First-principles data

Task: estimate the PBE0-1/3 result for Ba2ZrS2Te2 (I4/mmm) (+1.5% uniaxial strain along [001]).
Answer: theoretical band gap 1.73 eV

When unstrained In2Te3 (α, F-43m) is measured, the band gap is 1.1 eV (298 K).
Q: What does HSE06+D3 give for orthorhombic In2Te3 (Cmc2_1) (+1% biaxial strain in the (001) plane)?
A: The theoretical band gap is 0.80 eV.

Q: What does DD-PBE0 give for Na2TiF6 (P-31m)?
A: The theoretical band gap is 10.37 eV.

Task: estimate the DD-r2SCANH result for CsCdCoH6 (P312) (remark: doubtful: the k-points may have missed a band edge, or a crossing of bands).
Answer: theoretical band gap 4.38 eV

Q: What does HSE give for tetragonal Sc5MnPd4 (P4/mmm) (spins alternating (001) planes)?
A: The theoretical band gap is 0.00 eV.

Experiment gives Y2O3 (bixbyite, Ia-3) a band gap of 5.5 eV.
Task: estimate the GGA-PBEsol result for Gd2S3-type Y2O3.
Answer: theoretical band gap 2.67 eV

Q: What does SOGGA give for cubic In2Ge2S7 (Fd-3m) (at 6 GPa)?
A: The theoretical band gap is 0.00 eV.

Q: What does HSE give for monoclinic AgZnGaS3 (Cm) (-1% biaxial strain in the (001) plane)?
A: The theoretical band gap is 1.95 eV.

Task: estimate the vdW-DF-cx result for LaCoGe (P4/nmm) (no spin).
Answer: theoretical band gap 0.00 eV

Q: What does GW (G₀W₀@HSE06) give for tetragonal ordered AlAs0.25Sb0.75 (I-42m)?
A: The theoretical band gap is 1.86 eV.

Q: What does vdW-DF2 give for orthorhombic ordered Mg0.5Cd0.5Ni2Ga (Cmmm)?
A: The theoretical band gap is 0.00 eV.

Task: estimate the HSE result for rhombohedral WPtNi2Al4 (R3m).
Answer: theoretical band gap 0.00 eV

Q: What does HSE give for trigonal TaMo2Si2C5 (P3m1)?
A: The theoretical band gap is 0.00 eV.

Task: estimate the Hartree-Fock result for monoclinic Pb3SnSeSTe2 (Cm) (remark: doubtful: the k-points may have missed a band edge, or a crossing of bands).
Answer: theoretical band gap 5.19 eV

When YTaN2O (alloy, Pnma) is measured, the band gap is 2.1 eV (diffuse reflectance).
Q: What does DD-r2SCANH give for monoclinic YTaN2O (C2/m)?
A: The theoretical band gap is 1.64 eV.

Q: What does optPBE-vdW give for monoclinic ordered In0.125Ga0.125Al0.75As (Cm)?
A: The theoretical band gap is 1.09 eV.

Task: estimate the r²SCAN result for monoclinic La3Sn4Ge2 (C2/m) (on the lattice of La3Al4Ge2).
Answer: theoretical band gap 0.00 eV

Task: estimate the HSE result for triclinic V2WO8 (P1) (P1 order with 30% unlike pairs).
Answer: theoretical band gap 2.32 eV

Q: What does PBEsol+SOC give for hexagonal ZrFe2Sb (P6_3/mmc) (remark: not the ground state)?
A: The theoretical band gap is 0.00 eV.

Q: What does HSE give for Pt2Pb3 (P-3m1) (on the lattice of Pt2In3)?
A: The theoretical band gap is 0.00 eV.

Task: estimate the GGA-PBEsol result for rhombohedral V9Nb4 (R-3m).
Answer: theoretical band gap 0.00 eV

Q: What does vdW-DF-cx give for hexagonal MgHCl (P6_3/mmc) (+1.5% biaxial strain in the (11-20) plane)?
A: The theoretical band gap is 3.11 eV.

Task: estimate the HSE result for trigonal VMo2 (P-3m1).
Answer: theoretical band gap 0.00 eV

Q: What does HSEsol give for triclinic C7H7N5O2S (P-1)?
A: The theoretical band gap is 4.79 eV.

Task: estimate the HSE result for tetragonal BaCoGa6 (P4/mmm) (at 15 GPa).
Answer: theoretical band gap 0.00 eV

Task: estimate the r²SCAN result for trigonal BaPbAu2As2 (P-3m1) (+1.6% biaxial strain in the (11-20) plane).
Answer: theoretical band gap 0.00 eV

In the lab, unstrained Ga2O3 (α, corundum, R-3c) shows a band gap of 5.1 eV.
Task: estimate the HSE result for alpha-Ga2O3 (R-3c) (+1.5% shear strain between [0001] and [11-20]).
Answer: theoretical band gap 4.60 eV

Task: estimate the HSE result for hexagonal Ti4InSiC2 (P-6m2).
Answer: theoretical band gap 0.00 eV

Q: What does r²SCAN give for monoclinic Cu8Sn3 (C2/m)?
A: The theoretical band gap is 0.00 eV.

Q: What does DD-RSH-CAM give for tetragonal Cs3TaSe4 (I-42m)?
A: The theoretical band gap is 4.43 eV.

Q: What does GGA-PBEsol give for hexagonal Ni3In2Bi (P6/mmm) (+0.75% biaxial strain in the (0001) plane)?
A: The theoretical band gap is 0.00 eV.

Task: estimate the GGA-PBEsol result for W7Co6 (R-3m) (+1.2% biaxial strain in the (10-10) plane).
Answer: theoretical band gap 0.00 eV